DFT results

## Cr4GaAlB4 (space group Cmmm)
MACE-MPA-0 (machine-learned potential) results
volume per atom: 10 Å³/atom

## LaYAl2O6 (space group R32), -2.4% uniaxial strain along [0001]
PBE results
cell parameter a: 5.386 Å
cell parameter along the c axis: 12.69 Å
crystal density: 5.902 g/cc
mean nearest-neighbor separation: 1.998 Å
distance from lanthanum to the closest atom in its first coordination shell: 2.417 Å
largest La–ligand distance in the first coordination shell: 2.417 Å

## SnSiGe2 (space group P3m1), P3m1 order with 75% unlike pairs
GFN1-xTB (tight binding) results
configurational energy (P31m ordering taken as zero): -21.37 meV/atom

## Fe4Co3Pt intermetallic (space group Cmmm)
LDA results
magnetic moment: 2.1 μ_B/atom

## titanium silicide (TiSi) (space group Cmmm)
PBEsol results
remark: without LO-TO splitting
highest phonon wavenumber at q = 0 (without LO–TO splitting): 365 1/cm

## LiHS (space group Pmc21)
HSE06@PBE results
calculated band gap: 4.6 eV

## kesterite SnZnCu2Se4, under uniaxial strain of -1% in the [110] direction
PBEsol results
cell parameter along the c axis: 11.40 Å
crystal density: 5.751 g/cc
mean nearest-neighbor separation: 2.418 Å
distance from tin to the closest atom in its first coordination shell: 2.587 Å
largest Sn–ligand distance in the first coordination shell: 2.591 Å
average lateral strain: 0.322 %
expt.: unstrained SnZnCu2Se4 (I-4): a = 5.692, c = 11.344 Å (powder X-ray diffraction); unstrained SnZnCu2Se4 (tetragonal, I-4): density 5.689 g/cm³

## ordered In0.5Ga0.5Se (space group P-6m2)
LDA results
heat of formation: -0.5 eV/atom

## ordered Si0.5Ge0.5 (space group P-3m1), (11-20) in-plane biaxial strain of +2.4%
PBE results
remark: without LO-TO splitting
highest phonon wavenumber at q = 0 (without LO–TO splitting): 456 1/cm
expt.: Si0.5Ge0.5 (diamond-type random alloy, Fd-3m): highest zone-centre phonon 490 cm⁻¹ (film, 300 K, Raman scattering)

## SnMoS4, sheet
PBEsol results
mean nearest-neighbor separation: 2.429 Å
thickness t measured between outermost atomic centres: 2.861 Å
cell parameter a: 3.409 Å
unit cell dimension b: 6.429 Å
average distance from the Mo site to its 6 nearest neighbors: 2.413 Å

## tantalum oxide (Ta2O5) (space group Cmmm), (100) in-plane biaxial strain of +0.5%
r2SCAN results
m_h* (harmonic average over directions): 2.158 m_e
energy difference ΔE with respect to the unstrained lattice: 0.992 meV/atom
average in-plane stress (tensile positive): 2.556 GPa

## C1b MnNiSb
PET-OMat-S (machine-learned potential) results
volume per atom: 17 Å³/atom
expt.: volume 17.23 Å³/atom (diffraction)

## ordered Sc0.6In0.4N (space group I4/mmm)
PET-OMAD-S (machine-learned potential) results
remark: without LO-TO splitting
highest phonon wavenumber at q = 0 (without LO–TO splitting): 617 1/cm

## Al2PAs (space group Cm)
r2SCAN results
volume per atom: 22 Å³/atom

## TlI-type SnS
r2SCAN results
calculated band gap: 0.2 eV
expt.: SnS (orthorhombic (GeS-type, Pnma)): band gap 1.09 eV (single crystal, 300 K, optical absorption)

## ruthenium vanadium oxide (RuVO4) (space group P21/c), lattice parameters set to RuNbO4 values
PBEsol results
magnetic moment: 0.1 μ_B/atom